Calculated properties

monoclinic Ta2GaAl (#5) by GGA-PBEsol -> average volume per atom 16 Å^3/atom
orthorhombic Cu2ZnSiS2Te2 (#42) by DFT-LDA -> average volume per atom 21 Å^3/atom
YAu5 (F-43m) by BLYP -> average volume per atom 21 Å^3/atom
monoclinic Zn2TeSe (#8) by HSE12 -> average volume per atom 31 Å^3/atom
LiCaRuGa3 (R3m), -0.75% biaxial strain in the (0001) plane by r²SCAN -> average volume per atom 17 Å^3/atom
Rh5Zn (P4/mmm) by SevenNet-0 (machine-learned potential) -> average volume per atom 14 Å^3/atom
ZnCoP2O7 (P1) by SevenNet-l3i5 (machine-learned potential) -> average volume per atom 12 Å^3/atom; vs measured: ZnCoP2O7 (P21/c): volume 10.92 Å³/atom (294 K, diffraction)
trigonal TiSiC2 (#156), P = 12 GPa by PET-OMat-S (machine-learned potential) -> average volume per atom 11 Å^3/atom
monoclinic Fe2O5 (#12) by HSE (remark: not the ground state; doubtful) -> average volume per atom 11 Å^3/atom
trigonal B4P3Sb (#156) by BEEF-vdW -> average volume per atom 13 Å^3/atom
monoclinic SnPbBe2SeTe3 (#6) by r2SCAN50+SOC -> average volume per atom 28 Å^3/atom
orthorhombic ZnInNO (#26) by AM05 -> average volume per atom 14 Å^3/atom
h-BN (P63/mmc), -0.75% uniaxial strain along [1-100] by DFT-LDA -> average volume per atom 9 Å^3/atom; vs measured: unstrained BN (P63/mmc): volume 9.04 Å³/atom (diffraction)
tetragonal Sn4S5 (#87) by mBEEF -> average volume per atom 25 Å^3/atom
rhombohedral NaMoCl6 (#148) by GGA-PBEsol -> average volume per atom 25 Å^3/atom
tetragonal Zr2NiIn (#123) by AM05 -> average volume per atom 18 Å^3/atom
triclinic Hg4As5P3 (#1) by r²SCAN -> average volume per atom 26 Å^3/atom
orthorhombic NbWMo4 (#65) by HISS -> average volume per atom 16 Å^3/atom
delafossite PdCoO2 (R-3m), +1% uniaxial strain along [0001] by r²SCAN -> average volume per atom 10 Å^3/atom
CaMg5As4 (P-3m1), -4.5% biaxial strain in the (10-10) plane by r2SCAN-L -> average volume per atom 21 Å^3/atom
BaSrH2N2 (Amm2) by r2SCAN+D3(BJ) -> average volume per atom 16 Å^3/atom
monoclinic Cd4SSe2Te (#8) by SevenNet-0 (machine-learned potential) -> average volume per atom 30 Å^3/atom
InBPSb (Pmm2) by HSE -> average volume per atom 21 Å^3/atom
orthorhombic Ba4ZnCd (#65), biaxial ε∥ = -4.5%, (001) plane by GGA-PBEsol -> average volume per atom 39 Å^3/atom
rhombohedral In4AlN2Sb3 (#160) by r²SCAN -> average volume per atom 25 Å^3/atom
tetragonal Ta2CrIr (#123) by HSE -> average volume per atom 15 Å^3/atom
trigonal Hg3SSe2 (#157) by PET-MAD-S 1.6 (machine-learned potential) -> average volume per atom 29 Å^3/atom
rhombohedral Ti3N2 (#167) by HSE12 -> average volume per atom 11 Å^3/atom
GaAl2As3 (Immm) by DFT-LDA -> average volume per atom 18 Å^3/atom
rhombohedral Ag2Si (#166) by r2SCAN+rVV10 -> average volume per atom 17 Å^3/atom
cubic MnNiPtAl (#216) by r²SCAN -> average volume per atom 13 Å^3/atom
monoclinic NiPt2B3 (#12) by r2SCAN+rVV10 -> average volume per atom 11 Å^3/atom